First-principles data

compound  symmetry  system  measured  theory  remark  result
beta-GaAlO3  C2/m  +1.2% biaxial strain parallel to (010)  -  PBE  -  volume 10.4 Å³/atom
Bi3SbS6  -  2D slab  -  PBEsol+D3(BJ)  doubtful  electron affinity 5.17 eV
rhombohedral TlIn  R-3m  -  -  PBEsol  -  density of states within about 0.2 eV of the Fermi level 0.443 states/eV per atom; mean Fermi velocity 12.44 10⁵ m/s
hexagonal LaHg2  P6/mmm  -  volume = 25.83 Å³/atom (diffraction)  PBE  -  volume 27.1 Å³/atom
BaSrCu2O4  Amm2  +1.6% uniaxial strain along [100]  -  PBE  -  longest distance from Cu to its first shell of neighbours 2.066 Å; mean transverse strain -0.363 %
monoclinic Au3Ag2Sn  C2/m  -  -  WC  doubtful  density of states within about 0.2 eV of the Fermi level 0.242 states/eV per atom
trigonal NaPSeTe  P3m1  -  -  HSE06@PBE  -  calculated band gap 0.29 eV
anatase titanium(IV) oxide  -  -3% biaxial strain parallel to (001)  unstrained TiO2 (anatase, I41/amd): highest zone-centre phonon = 639 cm⁻¹ (powder, Raman)  PBEsol  without LO-TO splitting  top optical phonon 692 cm-1